{"formula": "Cd2HgS2Se", "sg": "No. 8", "xc": "Stillinger-Weber (force field)", "remark": "without LO-TO splitting", "highest optical phonon frequency at Γ [1/cm]": 365}
{"formula": "GaAl2N2As (100) surface", "sg": "No. 4", "case": "10.3 Å thick film", "xc": "MACE-MPA-0 (machine-learned potential)", "surface energy [J m-2]": 0.64}
{"formula": "SnGeSSe3", "sg": "No. 8", "case": "nanosheet, 4-layer", "xc": "HSE06@PBE", "calculated bandgap [eV]": 0.74}
{"formula": "LiSbTe2 (100) surface", "sg": "No. 113", "case": "11.0 Å thick film", "xc": "rev-vdW-DF2", "remark": "doubtful: the cell's symmetry or starting geometry may have kept it from a lower structure", "electron affinity [eV]": 4.86}
{"formula": "AgIn", "case": "thin (100)-oriented layer, film thickness ~7 Å, plane indexed on the ordered lattice, Bi replacing the outermost In atoms", "xc": "GGA-PBEsol", "remark": "doubtful", "electronic DOS in a window of about ±0.2 eV centered on the Fermi energy [states/eV per atom]": 0.391}
{"formula": "SnMgO2", "sg": "Aem2", "xc": "rev-vdW-DF2", "cell parameter a [Å]": 10.41, "b lattice parameter [Å]": 4.526, "c-axis length [Å]": 4.533, "D_calc [g cm⁻³]": 5.445, "average nearest-neighbor distance [Å]": 2.063, "mean interlayer spacing ⟨d⟩ [Å]": 10.41}
{"formula": "CuPt-ordered InAlP2", "sg": "R3m", "case": "(11-20) surface, 8.1 Å film", "xc": "LAK", "E_vac − E_VBM [eV]": 5.92}
{"formula": "ordered CuBr0.25Cl0.75", "sg": "No. 215", "xc": "r²SCAN", "remark": "doubtful", "relative permittivity εr (electronic contribution, averaged over directions)": 4.673, "long-wavelength refractive index n∞ averaged over polarisation directions": 2.162}
{"formula": "LaRh3B2", "sg": "No. 191", "xc": "SevenNet-0 (machine-learned potential)", "cell volume per atom [Å³/atom]": 13.9, "observed": "volume 13.63 Å³/atom (diffraction)"}
{"formula": "Ni", "case": "substitutional Al atom, 1 in every 27 substituted", "xc": "GGA-PBE", "substitution energy E_sub [eV]": -1.63}
{"formula": "ordered Sn0.5Ge0.5 (100) surface", "sg": "No. 69", "case": "8.2 Å thick film", "xc": "DFT-LDA", "remark": "doubtful", "electronic DOS in a window of about ±0.2 eV centered on the Fermi energy [states/eV per atom]": 0.510}
{"formula": "InSe", "case": "nanosheet", "xc": "r²SCAN+D4", "electron effective mass [m₀]": 0.20}
{"formula": "AgCrSeTe", "sg": "No. 160", "xc": "GGA-PBEsol", "formation energy per atom [eV atom⁻¹]": 0.06}
{"formula": "TiMo3N4", "sg": "P-6m2", "case": "neutral Mo vacancy (site 2 of 2), 32-atom cell, from the pure elements", "xc": "GGA-PBE", "defect formation energy [eV]": 0.99}
{"formula": "TiWO4 (100) surface", "sg": "No. 119", "case": "7.8 Å thick film", "xc": "AM05", "electronic DOS in a window of about ±0.2 eV centered on the Fermi energy [states/eV per atom]": 0.144}
{"formula": "IrRhPt2O8", "sg": "Pmmm", "xc": "MACE-MPA-0 (machine-learned potential)", "formation energy per atom [eV atom⁻¹]": -0.78}
{"formula": "wurtzite AlAs", "sg": "P63mc", "case": "Te substituting for As, 1 in 18", "xc": "AM05", "remark": "doubtful: it includes the strain energy of another functional's geometry", "substitution energy E_sub [eV]": 1.18}
{"formula": "ordered In0.5Ga0.5N (11-20) surface", "sg": "No. 156", "case": "10.1 Å thick film", "xc": "HSE06@PBE", "E_vac − E_VBM [eV]": 6.09}
{"formula": "TiNb7N8", "sg": "Pmm2", "case": "neutral N vacancy (site 1 of 4), 32-atom cell", "xc": "r²SCAN", "average outward breathing displacement of the defect's nearest neighbours [Å]": 0.013, "maximum host-atom displacement [Å]": 0.039}
{"formula": "HfTa2C3 (10-10) surface", "sg": "No. 164", "case": "5.5 Å thick film", "xc": "GGA-PBE", "workfunction [eV]": 4.53}
{"formula": "HfSiO4", "sg": "F-43m", "xc": "GGA-PBEsol", "cell parameter a [Å]": 8.200}
{"formula": "MnZnS2", "sg": "No. 123", "case": "Fe atom occupying a Mn lattice site, 1 in every 8 substituted", "xc": "r²SCAN", "remark": "doubtful: it includes the strain energy of another functional's geometry", "substitution energy E_sub [eV]": 1.45}
{"formula": "β-Si3N4", "sg": "No. 176", "case": "C atom occupying a N lattice site (site 1 of 2), 1 in every 24 substituted", "xc": "r²SCAN+D3(BJ)", "net μ_spin per cell [Bohr magnetons]": 1, "maximum site-projected spin moment [Bohr magnetons]": 0.402}
{"formula": "WSiC2", "sg": "No. 186", "case": "neutral Si self-interstitial, 32-atom supercell", "xc": "GGA-PBE", "electronic DOS in a window of about ±0.4 eV centered on the Fermi energy [states/eV per atom]": 0.360}